{"compound": "Li7Sn", "space_group": "P-1", "system": "on the lattice of Li7Al", "method": "DFT-r2SCAN", "mean distance to the nearest neighbour [Å]": 2.847, "mean distance from the Sn site to its 12 nearest neighbours [Å]": 2.928}
{"compound": "LiAs3O8", "space_group": "C2/m", "system": "-1.5% biaxial strain in the (001) plane", "method": "GW (G0W0 from HSE06)", "theoretical smallest direct gap [eV]": 4.862}
{"compound": "9R-barium ruthenium trioxide", "space_group": "R-3m, no. 166", "system": "-2% biaxial strain in the (0001) plane", "method": "SevenNet-0 (machine-learned potential)", "energy relative to the unstrained cell [meV/atom]": 6.511, "mean in-plane stress, positive in tension [GPa]": -3.778}
{"compound": "Hf6SnBi2", "space_group": "P-62m, no. 189", "system": "+3% uniaxial strain along [0001], other dimensions held", "method": "DFT-r2SCAN", "density of states within about 0.2 eV of the Fermi level [states/eV per atom]": 0.358, "energy relative to the unstrained cell [meV/atom]": 9.576, "uniaxial stress, positive in tension [GPa]": 4.429}
{"compound": "Ti2NbSe3Te3", "space_group": "P3m1, no. 156", "method": "r²SCAN+rVV10", "formation energy [eV per atom]": -0.9}
{"compound": "Fe10MnCo", "space_group": "P-1", "method": "DFT-HSE06", "remark": "doubtful", "formation energy [eV per atom]": 0.0}
{"compound": "pyrochlore lanthanum stannate", "system": "-3% uniaxial strain along [001]", "method": "DFT-PBEsol", "hole mass (harmonic mean over directions) [m_e]": 0.975, "energy relative to the unstrained cell [meV/atom]": 7.803, "uniaxial stress, positive in tension [GPa]": -5.878}
{"compound": "LiAg2MoO3F3", "space_group": "R3, no. 146", "method": "HSE06+BSE", "binding energy of the lowest direct exciton [eV]": 1.261, "energy of the lowest bright exciton [eV]": 2.635, "refractive index at 589 nm with excitons": 2.085}
{"compound": "C42H24N16Te2", "space_group": "P-1, no. 2", "method": "rVV10", "volume [Å³ per atom]": 12}
{"compound": "Sr2ZrPt3Sb4", "space_group": "P-4m2, no. 115", "system": "+1.2% biaxial strain in the (001) plane", "method": "HSE12s+SOC", "density of states within about 0.2 eV of the Fermi level [states/eV per atom]": 0.343}
{"compound": "Cs2ScI5", "space_group": "P4/mmm, no. 123", "system": "-0.75% uniaxial strain along [001]", "method": "DFT-PBEsol", "remark": "doubtful", "hole mass (harmonic mean over directions) [m_e]": 0.787}
{"compound": "Ga2S2Te", "space_group": "I41md", "method": "TASK", "hole mass (harmonic mean over directions) [m_e]": 1.925}
{"compound": "MgCoMn2B", "space_group": "P4/mmm, no. 123", "method": "PET-OMat-S (machine-learned potential)", "formation energy [eV per atom]": 0.0}
{"compound": "Au4Zn4Ge", "space_group": "I4/mmm", "system": "on the lattice of Au4Ag4Ge", "method": "DFT-HSE06", "density of states within about 0.2 eV of the Fermi level [states/eV per atom]": 0.256}
{"compound": "Mn3CuPtNi7", "space_group": "Pmmm", "method": "DFT-HSE06", "theoretical band gap [eV]": 0.0}
{"compound": "MoNiAg2Al6", "space_group": "Amm2, no. 38", "method": "DFT-HSE06", "theoretical band gap [eV]": 0.0}
{"compound": "tetragonal YBa2Cu3O6", "method": "MACE-MPA-0 (machine-learned potential)", "volume [Å³ per atom]": 15, "expt.": "volume = 14.75 Å³/atom (diffraction)"}
{"compound": "ScAl2Ga2N5", "space_group": "Imm2, no. 44", "method": "mTASK", "theoretical band gap [eV]": 3.9}
{"compound": "Mg2Zn3SSe4", "space_group": "R3m, no. 160", "method": "DFT-r2SCAN", "hole mass (harmonic mean over directions) [m_e]": 0.371}
{"compound": "NaCa3Ta4N8", "space_group": "R-3m", "system": "-1.5% uniaxial strain along [11-20]", "method": "PET-OMat-S (machine-learned potential)", "energy relative to the unstrained cell [meV/atom]": 2.958, "uniaxial stress, positive in tension [GPa]": -5.285}
{"compound": "In5GaSb6", "space_group": "C222", "system": "+1% biaxial strain in the (010) plane", "method": "DFT-HSE06", "theoretical band gap [eV]": 0.2}
{"compound": "Ag2Zn2AlGaSe6", "space_group": "P1, no. 1", "method": "r²SCAN+D4", "formation energy [eV per atom]": -0.7}
{"compound": "In2Al4As5Bi", "space_group": "P3m1, no. 156", "system": "-1.5% biaxial strain in the (0001) plane", "method": "AM05", "volume [Å³ per atom]": 26}
{"compound": "CaCdMo2O8", "space_group": "I-4", "system": "on the lattice of SrCaMo2O8", "method": "DFT-PBEsol", "electron effective mass [electron masses]": 1.00}